Computed values

GGA-PBEsol predicts that the (010) surface of shcherbinaite (vanadium pentoxide) (film thickness 11.7 Å) has a theoretical direct gap E_g,dir of 1.686 eV. As measured, bulk V2O5 (Pmmn) has a smallest direct gap of 2.3 eV (powder, diffuse reflectance). GGA-PBEsol gives the (112̄0) surface of In₄NP₃ (R3m) (film thickness 8.1 Å) a theoretical direct gap E_g,dir of 0.909 eV. HSE06@PBE predicts that InAlPSb (R3m) has a theoretical direct gap E_g,dir of 0.728 eV. HSE06@PBE gives a (110)-oriented film of InSb (indium antimonide) (thickness t ≈ 9 Å) a theoretical direct gap E_g,dir of 1.168 eV. GGA-PBE predicts that the (112̄0) surface of Cs₂O (cesium oxide) (R3̄m) (film thickness 8.5 Å) has a theoretical direct gap E_g,dir of 0.664 eV. Experiment gives bulk Cs2O (R-3m) a smallest direct gap of 2.2 eV (powder, 4.2 K, optical absorption). LDA predicts that the (112̄0) surface of AuGaTe₂ (P3m1) (film thickness 4.4 Å) has a theoretical direct gap E_g,dir of 1.783 eV. HSE06@PBE predicts that rock-salt MgS (Fm-3m) has a theoretical direct gap E_g,dir of 4.744 eV. LDA gives the (010) surface of InGaAl₂Sb₄ (Cm) (film thickness 4.4 Å) a theoretical direct gap E_g,dir of 1.393 eV. HSE06@PBE predicts that the (0001) surface of α-Ga2O3 (R-3c) (6.7 Å film) has a theoretical direct gap E_g,dir of 4.991 eV. When bulk Ga2O3 (corundum, R-3c) is measured, the smallest direct gap is 5.32 eV. SCAN predicts that the (110) surface of B1 sodium bromide (film thickness 10.6 Å) has a theoretical direct gap E_g,dir of 4.294 eV. As measured, bulk NaBr (NaCl structure, Fm-3m) has a band gap of 7.5 eV (approximate value). r²SCAN predicts that the (112̄0) surface of CdZnSe₂ (P3m1) (film thickness 8.2 Å) has a theoretical direct gap E_g,dir of 2.216 eV. In experiments on bulk CdZnSe2 (alloy, F-43m), the band gap is 2.1 eV (experimental value quoted from Adachi's 2009 compilation). HSE06@PBE gives CaAsTe₃ (R3̄) a theoretical direct gap E_g,dir of 1.472 eV.